{"formula": "rhombohedral Cu3NbSe3S", "sg": "R3m", "case": "-1% (11-20) biaxial strain", "xc": "DFT (r2SCAN)", "V/N [Å^3/atom]": 22}
{"formula": "simple cubic elemental antimony", "xc": "DFT (LDA)", "average Fermi velocity [10⁵ m/s]": 15.65}
{"formula": "vanadium(IV) selenide", "case": "sheet", "xc": "MS2", "valence band maximum below the vacuum level [eV]": 5.8}
{"formula": "hexagonal Ni-Cu compound NiCu", "sg": "P-6m2", "xc": "DFT (PBE)", "remark": "doubtful: it includes the strain energy of another functional's geometry", "E_form [eV/atom]": 0.0}
{"formula": "monoclinic Co2GeSi", "sg": "P21", "case": "uniaxially strained by -1.2% along [001]", "xc": "WC", "calculated band gap [eV]": 0.0}
{"formula": "orthorhombic Li-Zr-Nb-Ag compound LiZrNbAg", "sg": "Pmm2", "xc": "SevenNet-l3i5 (machine-learned potential)", "V/N [Å^3/atom]": 18}
{"formula": "hexagonal zirconium niobium nitride ZrNbN2", "sg": "P-6m2", "case": "uniaxially strained by +4.5% along [11-20]", "xc": "DFT (PBE)", "V/N [Å^3/atom]": 12}
{"formula": "InAlAsSb", "sg": "P3m1", "xc": "DFT (PBE)", "V/N [Å^3/atom]": 30}
{"formula": "rhombohedral Pd-Ni compound Pd4Ni3", "sg": "R-3m", "case": "ferromagnetic (11-20) planes stacked antiferromagnetically", "xc": "PW91", "max. atomic spin moment m_s [Bohr magnetons]": 0.754}
{"formula": "monoclinic Sn2S3Se", "sg": "P21/m", "case": "-1.5% (001) biaxial strain", "xc": "PBE0@PBE", "calculated E_g (direct) [eV]": 2.214}
{"formula": "orthorhombic SnGeO4", "sg": "Cmmm", "case": "uniaxially strained by +3% along [100]", "xc": "DFT (PBE)", "calculated E_g (direct) [eV]": 0.816}
{"formula": "rock-salt magnesium selenide", "xc": "PET-OMat-S (machine-learned potential)", "remark": "without LO-TO splitting", "maximum zone-center phonon frequency (no LO-TO splitting) [cm⁻¹]": 177}
{"formula": "monoclinic GaAl2AsSb2", "sg": "Pm", "case": "strained +0.75% in shear between [010] and [100]", "xc": "PW91", "orientationally averaged effective hole mass (harmonic average) [m_0]": 0.260, "energy difference ΔE with respect to the unstrained lattice [meV per atom]": 0.196, "shear stress τ [GPa]": 0.297}
{"formula": "α-gallium(III) fluoride", "expt.": "volume 11.77 Å³/atom (293 K, diffraction)", "xc": "DFT (PBEsol)", "V/N [Å^3/atom]": 12}
{"formula": "LiAlI4", "case": "sheet", "xc": "DFT (PBEsol)", "valence band maximum below the vacuum level [eV]": 5.8}
{"formula": "trigonal scandium indium gallium sulfide Sc2InGaS6", "sg": "P-3m1", "xc": "DFT (PBE)", "orientationally averaged effective hole mass (harmonic average) [m_0]": 0.171}